| compound | space group | theory | remark | mean atomic volume [Å^3/atom] | experimental value |
|---|---|---|---|---|---|
| Sr2AgZn | P4/mmm | r²SCAN+SOC | - | 29.4 | - |
| MoCu5 | P4/mmm | GGA-PBEsol | - | 12.0 | - |
| Mg4CuIn | C2/c | GGA-PBEsol | - | 20.5 | - |
| Li2PdBr6 | P-31m | LDA | - | 23.4 | - |
| Mn5PtC2 | Immm | MACE-MPA-0 (machine-learned potential) | - | 10.2 | - |
| Zr3ZnP | Cmcm | rVV10+SOC | - | 20.3 | - |
| CaGa4 | I4/mmm | PET-MAD-S 1.6 (machine-learned potential) | - | 19.9 | - |
| CeTeCl | P4/nmm | r²SCAN | - | 28.0 | - |
| CaGa2SiN4 | I-42m | HSE06 | - | 11.7 | - |
| Sc2IrAl | P4/mmm | r²SCAN | - | 17.9 | - |
| ZrTiGe | I4/mmm | r²SCAN | - | 18.1 | - |
| Hg2SSe | R3m | PET-OMAD-S (machine-learned potential) | - | 27.0 | - |
| Mg2Rh3In | P4/mmm | PET-MAD-S 1.6 (machine-learned potential) | - | 15.3 | - |
| Ti5Zn4Ga | P4/mmm | PET-OMat-S (machine-learned potential) | - | 15.6 | - |
| Zn3HgSe4 | Cm | MACE-MPA-0 (machine-learned potential) | - | 25.4 | - |
| Ca2RhF8 | C2/m | GGA-PBEsol | - | 13.3 | - |
| In2GaAlN2P2 | P1 | MACE-MPA-0 (machine-learned potential) | - | 17.7 | - |
| silver nickelate | C2/c | PET-OMat-S (machine-learned potential) | - | 12.0 | AgNiO2 (R-3m): volume = 11.45 Å³/atom (diffraction) |
| Mg2Zn4Se4STe | Cm | MACE-MPA-0 (machine-learned potential) | - | 25.3 | - |
| Mg2InN | P63/mmc | GGA-PBEsol | - | 16.9 | - |
| Ga2AlN2P | C2 | r²SCAN | - | 13.8 | - |
| ZrNi2 | I4/mmm | EAM (force field) | doubtful: it relaxed to a cell whose proportions differ from the given one's by over 8% | 13.8 | ZrNi2 (Fd-3m): volume = 13.84 Å³/atom (diffraction) |
| ScInN2 | Pmc21 | r²SCAN | - | 15.0 | - |
| La2Cu5PdNi4 | Cmmm | MACE-MPA-0 (machine-learned potential) | - | 15.6 | - |
| InGa3AlAs3Sb2 | Cm | GGA-PBEsol | - | 26.2 | - |
| Sn5Si3Ge2 | Cm | GFN1-xTB (tight binding) | - | 27.5 | - |
| Li6AsBi | Amm2 | SevenNet-0 (machine-learned potential) | - | 18.9 | - |
| MgY2Ga2 | P4/mbm | GGA-PBEsol | - | 22.6 | - |
| Nb2WRuO8 | Cmmm | r²SCAN+rVV10 | - | 11.3 | - |
| TiTa2W2Mo4 | C2/m | EAM (force field) | - | 16.3 | - |
| PbZnCd2SSe3 | Pm | BLYP | - | 30.7 | - |
| Cs5AuBr4 | I4/mmm | r²SCAN | - | 48.8 | - |